compound, space group, case, method, remark, result, experimental value
NbSSe, -, "phosphorus replacing selenium in a sheet, 25% P substitution", r2SCAN+rVV10, doubtful, WF 6.2 eV, -
MgS3SeZn3(0 1 0) surface, "Cm, no. 8", thickness t = 9.7 Å, HSE06+D3(BJ), -, ionization energy 6.8 eV, -
indium gallium zinc oxide (InGaZnO4), "R3m, no. 160", "(11-20) facet, thickness t = 8.3 Å", PBEsol, -, electron affinity 4.7 eV, -
GeSi3C3Sn, P3m1, "(11-20) surface, 8.5 Å film", r2SCAN, -, DOS within ~0.2 eV of EF 0.288 states/eV per atom, -
aluminium nitride (AlN), "F-43m, no. 216", "(1 1 0) facet, thickness t = 7.7 Å", RPBE, doubtful: it includes the strain energy of another functional's geometry, surface energy σ 2.3 J/m^2, -
Si2CGe, Pmc21, "neutral Si vacancy (site 2 of 2), 32-atom cell", r2SCAN, -, DOS within ~0.4 eV of EF 0.121 states/eV per atom, -
rocksalt caesium hydride, "Fm-3m, no. 225", -, PBE, -, cell volume per atom 34 Å³ per atom, volume 32.40 Å³/atom (diffraction)
GeSi3TiZr, "C2, no. 5", -, PBEsol, -, DOS within ~0.4 eV of EF 0.347 states/eV per atom, -